Computed values

[rMS-RPBEl] TiNbC2 (space group P-6m2): cell volume per atom = 12.7 Å³ per atom
[HSE06] PbTiO3 (space group P21/m), +1.5% biaxial strain in the (100) plane: cell volume per atom = 15.9 Å³ per atom; vs measured: unstrained PbTiO3 (P4mm): volume 12.63 Å³/atom (diffraction)
[PBEsol] NaLi2Sb (space group R3m): cell volume per atom = 24.5 Å³ per atom
[BEEF-vdW] ordered W0.5Mo0.5SSe (space group P-6m2): cell volume per atom = 20.9 Å³ per atom
[r2SCAN] SrIrO3 (space group Imma): cell volume per atom = 12.3 Å³ per atom
[mBEEF] V4CrW (space group P2/m): cell volume per atom = 13.2 Å³ per atom
[r2SCAN] Ti3MoGe2 (space group P4/mmm): cell volume per atom = 15.7 Å³ per atom
[vdW-DF2] Nb3V2Cr (space group P2/m): cell volume per atom = 16.4 Å³ per atom
[LDA] ordered AgGaSe0.5S0.5Te (space group C2), under biaxial strain of -0.5% in the (001) plane: cell volume per atom = 25.1 Å³ per atom
[HSE06+D3(BJ)] PtTiTe3S (space group P3m1): cell volume per atom = 23.0 Å³ per atom
[r²SCAN+rVV10+SOC] WMo2Se2Te4 (space group P3m1), under biaxial strain of -1% in the (0001) plane: cell volume per atom = 24.2 Å³ per atom
[rVV10] HfVI6 (space group C2/m), under biaxial strain of +0.75% in the (0001) plane: cell volume per atom = 37.4 Å³ per atom
[r2SCAN] In3Ga2N4As (space group R3m), [0001] axis strained uniaxially by +2.25%: cell volume per atom = 16.2 Å³ per atom
[MACE-MPA-0+D3(BJ) (machine-learned potential)] Ba3P2O2Te6 (space group P-3m1): cell volume per atom = 32.8 Å³ per atom
[PBEsol] CrMn2Pt (space group P4/mmm) (remark: doubtful): cell volume per atom = 12.3 Å³ per atom
[HISS+SOC] Sr2NiAl (space group R3m): cell volume per atom = 32.7 Å³ per atom
[r²SCAN-L] Ba3Sc2S6 (space group I4/mmm): cell volume per atom = 27.4 Å³ per atom
[PET-OMat-S (machine-learned potential)] IrPtSn4 (space group P4/mmm), under biaxial strain of +0.8% in the (001) plane: cell volume per atom = 22.9 Å³ per atom
[MACE-MPA-0 (machine-learned potential)] Au2HgSnTe4 (space group I-42m): cell volume per atom = 34.5 Å³ per atom
[PBEsol] LuSeF (space group Cmcm): cell volume per atom = 20.1 Å³ per atom
[PET-OMat-S (machine-learned potential)] CdBe4S2Se3 (space group Imm2): cell volume per atom = 18.2 Å³ per atom
[PBEsol] Ca2PdNiZn (space group Imm2), under biaxial strain of -1.5% in the (001) plane: cell volume per atom = 19.3 Å³ per atom
[GFN1-xTB (tight binding)] SnSi2 (space group C2/m): cell volume per atom = 24.9 Å³ per atom
[SevenNet-0 (machine-learned potential)] NbAuLi (space group Cmme) (remark: doubtful: it relaxed to a cell whose proportions differ from the given one's by over 8%): cell volume per atom = 17.8 Å³ per atom